Calculated properties

monoclinic PO$_2$ in #14 / rev-vdW-DF2 / orientationally averaged effective hole mass (harmonic average): 1.839 m₀ / Hill-averaged shear modulus G$_H$: 26.58 GPa / Young's modulus E in the Hill approximation: 62.42 GPa
hexagonal MnMoP$_2$ in #194 / HSE (remark: doubtful) / spin polarization near the Fermi level: -34.75 % / C$_{44}$: 120.5 GPa
L10 NiFe in #123, +1.12% [100]/[001] shear strain / PBEsol+DMFT / largest long-lived d-shell local moment in the paramagnetic state: 2.066 μ_B / highest instantaneous on-site magnetic moment of the d electrons: 2.495 μ_B
BaYCu2Ga2 in P-3m1 / PET-MAD-S 1.6 (machine-learned potential) / C$_{44}$: 18.84 GPa / polycrystalline Poisson's ratio ν (Hill average): 0.306 / longitudinal wave velocity of the polycrystalline aggregate: 3.965 km/s / isotropic aggregate V$_S$: 2.095 km/s / Debye temperature from elastic wave velocities: 246.7 K
tetragonal Ti$_5$WRu$_4$ in #123 / PET-OMat-S (machine-learned potential) / average volume per atom: 14.9 Å3/atom
orthorhombic PbGe$_{10}$C$_3$ in #44 / PET-MAD-S 1.6 (machine-learned potential) / lowest zone-center optical phonon frequency (negative if imaginary): -548.0 cm⁻¹
tetragonal lithium (Li) in #139 / GGA-PBEsol / density of electronic states g(E) within roughly 0.4 eV on either side of the Fermi level: 0.482 states/eV per atom / Hill-averaged shear modulus G$_H$: 5.27 GPa / Young's modulus E in the Hill approximation: 14.05 GPa / C$_{11}$: 23.76 GPa / C$_{12}$: 4.85 GPa / C$_{13}$: 13.61 GPa [experimental value: Li (Im-3m): shear modulus = 4 GPa (298 K, Hill average of elastic constants measured by nanoindentation); Li (phase not stated): Young's modulus = 11.5 GPa (83 K, low reliability)]
tetragonal Fe$_4$STe$_3$ in #99, +1.5% (001) biaxial strain / HSE / theoretical energy band gap: 0.00 eV
trigonal In$_4$Al$_2$P$_3$As$_3$ in #156 / PET-MAD-S 1.6 (machine-learned potential) / bulk elastic modulus: 65 GPa
tetragonal MnGe$_4$S$_5$ in #79, AFM stacking of FM (101) layers / r²SCAN / magnetic moment: 0.00 Bohr magnetons per atom
orthorhombic TaTiCo$_{10}$ in #47 / SevenNet-0 (machine-learned potential) / formation energy per atom: -0.14 eV atom⁻¹
B2 CoFe / optB86b-vdW / density of electronic states g(E) within roughly 0.2 eV on either side of the Fermi level: 0.847 states/eV per atom / mean Fermi speed: 3.167 10⁵ m/s / spin polarization near the Fermi level: -68.75 % / largest on-site spin moment: 2.687 μ_B [experimental value: ordered moment = 2.9 μB (for Fe, ordered alloy, neutron diffraction and magnetometer)]
rhombohedral Ge$_3$Sc$_2$Se$_2$Te$_4$ in #160 / OFR2 / density of electronic states g(E) within roughly 0.4 eV on either side of the Fermi level: 0.206 states/eV per atom
tetragonal AlSiTaO$_6$ in #102 / r²SCAN / theoretical energy band gap: 2.91 eV
Be2PbS3 in P-3m1 / SCAN (remark: doubtful: it includes the strain energy of another functional's geometry) / formation energy per atom: -0.48 eV atom⁻¹
MgLa2Te4 in R-3m / evGW0@PBEsol / theoretical energy band gap: 2.03 eV
C5H5N3O in P-1 / r2SCAN+D3(BJ) / electron effective mass m*: 2.19 m₀
trigonal silica (SiO$_2$) in #164 / r2SCAN+D3(BJ) / C$_{33}$: 45.42 GPa / C$_{44}$: 8.18 GPa / polycrystalline Poisson's ratio ν (Hill average): 0.231 [experimental value: SiO2 (amorphous, vitreous): Poisson's ratio = 0.17 (298 K)]
tetragonal HfZrGeO$_6$ in #107 / GGA-PBEsol / average volume per atom: 10.3 Å3/atom
MgNiO2 in Pmmm / WC / magnetic moment: 0.00 Bohr magnetons per atom
cubic BaMgYTaO$_6$ in #216 / BEEF-vdW / average volume per atom: 13.1 Å3/atom
theta-Al$_2$Cu in #140 / PBEsol+D3(BJ) / theoretical energy band gap: 0.00 eV [experimental value: band gap = 0 eV (Al2Cu type, a metal, no gap)]
tetragonal Pt$_8$Ag in #139 / GGA-PBEsol / density of electronic states g(E) within roughly 0.2 eV on either side of the Fermi level: 1.130 states/eV per atom / C$_{11}$: 262.1 GPa / C$_{12}$: 271.2 GPa / C$_{13}$: 195.2 GPa / C$_{33}$: 487.9 GPa / C$_{44}$: 101.8 GPa
orthorhombic Ir$_5$Ni in #65, in the unit cell of Co$_5$Ni / GGA-PBEsol / density of electronic states g(E) within roughly 0.2 eV on either side of the Fermi level: 0.864 states/eV per atom
cubic La$_2$AgSi in #225 / r²SCAN (remark: doubtful: differences from other cells or methods may come from unequal k-meshes, smearings or other settings) / Hill-averaged shear modulus G$_H$: 21.65 GPa / Young's modulus E in the Hill approximation: 58.09 GPa / C$_{11}$: 84.90 GPa / C$_{12}$: 49.10 GPa / C$_{44}$: 24.59 GPa
HfZrCo2Pt2Zn2 in P-4m2 / PBEsol+SOC / theoretical energy band gap: 0.00 eV
monoclinic Al$_3$P$_2$As in #12, C2/m-type ordering / PET-MAD-S 1.6 (machine-learned potential) / average volume per atom: 16.9 Å3/atom
tetragonal Ca$_2$VInAl$_2$S$_8$ in #111 / GGA-PBEsol / average volume per atom: 22.1 Å3/atom
hexagonal In$_2$Br$_3$I$_3$ in #174, under 3 GPa / r2SCAN+D3(BJ) / cell parameter a: 6.988 Å / cell length c: 6.010 Å / crystal density: 5.553 g/cm3 / mean distance to the closest neighbouring atom: 2.575 Å / avg. NN distance at the In site (3 neighbors): 2.575 Å
monoclinic Zn$_2$Bi$_2$O$_7$ in #12 / r²SCAN (remark: doubtful: the gap is so narrow that the bands may be crossed or inverted) / theoretical energy band gap: 0.08 eV
zavaritskite (bismuth oxyfluoride) in #129 / HSE / theoretical energy band gap: 3.83 eV [experimental value: band gap = 3.4 eV]
monoclinic InAlS$_2$ in #8 / LDA (remark: doubtful: it includes the strain energy of another functional's geometry) / formation energy per atom: -0.85 eV atom⁻¹